First-principles data

HSE06 hybrid DFT run on 6H-silicon carbide, gallium on the silicon site (site 1 of 3), 16.7% Ga doping finished: calculated widest gap near the Fermi level = 0.754 eV, calculated gap between filled and empty levels = 0.000 eV; vs lab value: undoped SiC (6H, P63mc): band gap = 3.0 eV (UV-Vis-NIR transmission)
DFT (PBEsol) run on Ga1 In1 Se1 Te1, lead on the gallium site in a sheet, 1/9 substitution (remark: doubtful: the moment doesn't fit the electron count, so bands are partly filled on this k-mesh) finished: calculated widest gap near the Fermi level = 0.296 eV, calculated gap between filled and empty levels = 0.000 eV